DFT results

Si: silicon with 1 F and 2 Si added, structure b1df8e / our DFT code (PBEsol) / total energy change from the initial state 0.76 eV
NbSn3 (space group Cmce) / r2SCAN+rVV10 / magnetic moment 0.0 μ_B/atom
K₂NiF₆ (potassium hexafluoronickelate(IV)) (space group Fm3̄m) / r2SCAN meta-GGA / formation energy -2.5 eV per atom [experiment: formation enthalpy = -1963 kJ/mol (at 298 K, by solution calorimetry)]
BaCa₂Pt₃ (space group Cmcm) / r2SCAN+rVV10 / calculated band gap 0.0 eV
(0001) Ba₂Ir surface (space group P3̄m1) / DFT (PBE) / WF 1.9 eV
Ba₂ZnF₆ (space group Cmce) / DFT (PBEsol) / formation energy -3.4 eV per atom
NaZn₂₅S₂₅Cl (space group R3) / r2SCAN meta-GGA / magnetic moment 0.0 μ_B/atom
SrNi4In (space group F-43m) / DFT (PBE) / calculated band gap 0.0 eV
Be-doped BAs (10^19 cm⁻³) grown at 900 °C with an anion share of 1 / VASP (PBEsol) / base-10 logarithm of the hole concentration per cm³ 19.00 / acceptor transition level relative to the VBM 0.0454 eV / supersaturation of the dopant -0.384 eV
La2RuTl (space group Pmmn), no spin / r2SCAN+rVV10 / ρ 8.67 g/cm3 / E_coh per atom 4.79 eV per atom / density of states at the Fermi level 0.676 per eV per atom
LaAgTe₂ (space group P3m1) / an optimally tuned hybrid (PBE-based, with a spin-orbit correction) / calculated difference between the minimum direct gap and the fundamental gap with the optimally tuned hybrid functional 0.53 eV
(110) LiZn₄Po₅ surface (space group I4̄) / r2SCAN+rVV10 / surface formation energy 0.4 J m-2
In3SnCl5 (space group Pc), (010) surface / r2SCAN+rVV10 / surface formation energy 0.1 J m-2
In2Zr4N5 (space group P-3m1), (0001) surface / RPBE / H adsorption energy (RPBE) 0.88 eV
In2O3: In2O3 with 3 O removed, in charge state +2, structure 6d53c9 / our DFT code (PBEsol) / total energy change from the initial state 0.51 eV
MgVO3 (space group Cmcm), neutral O vacancy, O-rich / r2SCAN+U / E_f 5.8 eV